Simulation summary

Na$_2$Zn$_3$Se$_4$O$_{12}$ (No. 15) | B3LYP | atomic volume: 15.4 Å³/atom; vs measured: volume 14.16 Å³/atom (293 K, diffraction)
FeSi-type GaPd | r2SCAN+D4 | atomic volume: 14.6 Å³/atom; vs measured: volume 14.68 Å³/atom (295 K, diffraction)